Computed values

Crystal, Space group, Case, measured, Functional, Remark, Result
NaInS₂, R-3m, positive charge carriers (holes), -, r2SCAN+SOC, -, maximum PF/τ at room temperature 43 ×10¹⁰ W/(m K² s); maximum PF/τ at 600 K 83 ×10¹⁰ W/(m K² s); maximum PF/τ at 900 K 110 ×10¹⁰ W/(m K² s)
SiSe2, I4/mcm, -, "SiSe2 (bulk chain structure of edge-sharing tetrahedra, Ibam): highest zone-centre phonon = 515 cm⁻¹ (Raman)", r2SCAN+rVV10, without LO-TO splitting, maximum zone-center phonon frequency (no LO-TO splitting) 503 cm^-1
InPS₄, I-4, positive charge carriers (holes), -, r2SCAN+SOC, -, maximum PF/τ at room temperature 9.1 ×10¹⁰ W/(m K² s); maximum PF/τ at 600 K 25 ×10¹⁰ W/(m K² s); maximum PF/τ at 900 K 38 ×10¹⁰ W/(m K² s)
Ca4TiSn3Si4O20, P-1, -, -, DFT-r2SCAN, -, high-frequency dielectric constant 3.39; ε0 − ε∞ 11.7; index of refraction (n) 1.84; birefringence 0.054; sub-gap reflectivity R 0.088; electronic polarisability 40.8 Å³ per formula unit